Simulation summary

Crystal  Space group  Method  Mean atomic volume [A^3/atom]  measured
triclinic NaBi3O10P2  P1  r²SCAN  14.1  -
trigonal IrPrLi2H8  P-3m1  r²SCAN  9.2  -
monoclinic C14H14O4  P2_1  r2SCAN+rVV10  8.6  -
rhombohedral ZnY8Ge3Te4  R-3m  r2SCAN+rVV10  27.3  -
monoclinic TiPu2Tl2S6  C2/m  r2SCAN+rVV10  26.3  -
Ta4Nb3Mo4  C2/m  r²SCAN  17.1  -
trigonal SnAuPdSb  P3m1  r²SCAN  21.8  -
rhombohedral Rh3Ca2Sb  R-3m  r²SCAN  19.0  -
orthorhombic BiCe3O4Cl4  Pmm2  r2SCAN+U  19.1  -
orthorhombic In2La2BaSe7  Pbam  r2SCAN+rVV10  27.6  -
triclinic C18H4Cl4N4S4  P-1  r2SCAN+rVV10  13.3  volume = 13.47 Å³/atom (93 K, diffraction)
monoclinic InRu2Sc  Cm  r²SCAN  16.6  -
Sr2Pt2Zn3  C2/m  r²SCAN  21.7  -
triclinic TiMgO3  P-1  r²SCAN  14.2  TiMgO3 (R-3): volume = 10.25 Å³/atom (diffraction)
Co3NiRh4  I4/mmm  r²SCAN  12.7  -
orthorhombic AgBa  Pnma  r²SCAN  36.1  volume = 35.86 Å³/atom (diffraction)